Compound, Space group, Case, measured, Theory, Remark, Result
hexagonal N1 Na1 Sn1, #186, -, -, r2SCAN+rVV10, -, hole effective mass in the heaviest direction 2.60 m_e; vertical energy spacing from the valence band edge to the next band below 0.46 eV; minimum CB to CB+1 separation ΔE_min around the CBM 1.33 eV; closest approach in energy of the top valence band to the next lower band around the VBM 0.28 eV
tetragonal Ga2 Pd2 Sr1, #139, -, -, DFT-r2SCAN, -, flat-surface solar absorptance 29 %; −ε′/ε″ (633 nm) 1.10; reflectivity at 633 nm 71 %; visible light transmittance of a film 10 nm thick 46 %; reflectance contrast between polarisations at 633 nm 12 points
trigonal Mg2 S3 Se2 Zr2, #164, -, -, "r2SCAN, for the best-conducting or the mean polarisation", -, lowest plasmon energy ħω_p (highest-conductivity or averaged polarization) 19.09 eV
ZnBrCl, I212121, -, -, r2SCAN+rVV10, -, heat of formation -1.21 eV per atom
trigonal C1 Cl2 Mo2, #164, -, -, r2SCAN+D4, or more, hole effective mass in the heaviest direction 50 m_e
rhombohedral antimony(III) bromide (SbBr3), #146, -, -, DFT-HSE06, -, calculated band-gap energy 3.24 eV
tetragonal H2 Li1 Pd1, #141, -, -, DFT-r2SCAN, -, magnetic moment 0.00 Bohr magnetons per atom
Li2BiInSe4, I-4m2, -, -, r2SCAN+rVV10, -, calculated band-gap energy 0.00 eV
HoCuGeCl6, R3, -, -, DFT-r2SCAN, -, theoretical density 3.60 g cm⁻³; decomposition energy ΔE_d (compound minus competing phases) 77 meV atom⁻¹
tetragonal Ca1 Cs2 Hf1 O4, #82, -, -, DFT-r2SCAN, -, electronic part of the relative permittivity (ε_el) 3.01; lowest optical phonon frequency ω_opt(Γ) 49 cm⁻¹; wavenumber of the highest vibrational mode at the Brillouin zone center with TO–LO splitting 752 cm⁻¹
ScMgAu2, Fm-3m, -, -, DFT-PBEsol, -, theoretical density 10.68 g cm⁻³; density of states at the Fermi energy 0.49 per eV per atom
monoclinic Ga2 O6 Ti7, #12, -, -, r2SCAN+rVV10, -, theoretical density 5.39 g cm⁻³; decomposition energy ΔE_d (compound minus competing phases) -4 meV atom⁻¹; atomization energy per atom 6.24 eV per atom; density of states at the Fermi energy 0.33 per eV per atom
rhombohedral Ag3 Cs1 Na2 Sb2, #166, -, -, r2SCAN+rVV10, -, magnetic moment 0.00 Bohr magnetons per atom
orthorhombic Au1 Sr1, #63, -, -, PBEsol with the coupling to phonons, -, Sommerfeld constant γ 3.79 mJ/(mol K²)
triclinic Ag3 As1 Hg1 O4, #1, -, -, DFT-r2SCAN, -, heat of formation -0.72 eV per atom
CaTaN2, P63/mmc, -, -, "r2SCAN+rVV10, for the best-conducting or the mean polarisation", -, lowest plasmon energy ħω_p (highest-conductivity or averaged polarization) 1.11 eV
rhombohedral Li6 Si2 Zn5, #160, -, -, r2SCAN+rVV10, -, heat of formation -0.25 eV per atom
CaLaBi, I4/mmm, -, -, DFT-r2SCAN, -, Allen-Dynes logarithmic average frequency ω_ln calculated with the r2SCAN functional 8.6 meV; twice the first moment of the Eliashberg function α²F(ω) in r2SCAN 28 meV²
BiPSeS3, P-1, -, -, "PBEsol, on the structure from r2SCAN+D4, of the electrons alone", -, PBEsol refractive index 2.776; birefringence Δn calculated with PBEsol 0.723
tetragonal K1 O1 Rb1, #129, -, -, DFT-r2SCAN, -, heat of formation -1.09 eV per atom
CsSbAsF7, P1, -, -, DFT-r2SCAN, -, calculated band-gap energy 5.12 eV
trigonal Al2 As2 K2 O7, #164, -, -, r2SCAN+rVV10, -, cell volume per atom 16.0 Å³/atom
orthorhombic Ca1 In2, #74, -, -, DFT-r2SCAN, -, cell volume per atom 27.3 Å³/atom
cubic Au1 Cu1 S1, #227, -, -, DFT-HSE06, -, calculated smallest direct gap 2.66 eV
rhombohedral P2 Pd6 Pt9, #148, -, -, DFT-r2SCAN, -, "average interband ε_2 from 800 to 2500 nm 56.0; volume-normalized absorption cross-section of a small spherical particle in water, averaged over λ = 700–1350 nm 3.5 μm² per μm³; volume-normalized absorption cross-section of a small spherical particle in water, averaged over λ = 400–700 nm 14.8 μm² per μm³"
orthorhombic sodium hydroselenide (NaHSe), #26, -, -, DFT-r2SCAN, -, theoretical density 2.91 g cm⁻³; decomposition energy ΔE_d (compound minus competing phases) 35 meV atom⁻¹; atomization energy per atom 2.65 eV per atom
rhombohedral C1 Ti6, #166, -, -, DFT-r2SCAN, -, heat of formation -0.28 eV per atom
RbLiZnSe2, P3m1, -, -, r2SCAN+rVV10, -, magnetic moment 0.00 Bohr magnetons per atom
rhombohedral Ca1 Cs4 F12 Mg3, #166, -, -, DFT-r2SCAN, without LO-TO splitting, highest-frequency Γ mode without LO–TO splitting 547 cm⁻¹
Lu2O2S, P-3m1, "temperature: 300, carriers: holes, doping: 19", "optical gap 4.48 eV (at an unstated temperature, by diffuse reflectance, on a powder)", derived from HSE06 and from r2SCAN's bands with HSE06's correction to the gap (with spin-orbit coupling), -, calculated electronic band gap E_g with SOC included 4.12 eV
monoclinic tin niobate (SnNb2O6), #15, -, -, "a learned potential, quasi-harmonic to first order, on a structure that the potential relaxed and DFT didn't", -, "MLIP-predicted CLTE at room temperature, averaged over the three axes 5.9 ×10⁻⁶ K⁻¹; mean linear thermal expansion coefficient from 300 to 1000 K predicted by a machine-learning potential 6.9 ×10⁻⁶ K⁻¹; thermodynamic Grüneisen parameter at room temperature computed with a machine-learned interatomic potential 0.77; thermal pressure coefficient αK_T at room temperature (MLIP) 1.93 MPa/K"
orthorhombic rubidium silicate (Rb2SiO3), #63, -, -, a symmetry test for piezoelectricity, -, "largest ratio of the squared effective piezoelectric coefficient e31,f to the absolute permittivity 0.0 GPa; piezoelectric d coefficient for hydrostatic loading 0.0 pC/N; maximum shear-mode piezoelectric charge coefficient 0.0 pC/N; maximum thickness-shear electromechanical coupling coefficient k² 0.0 %"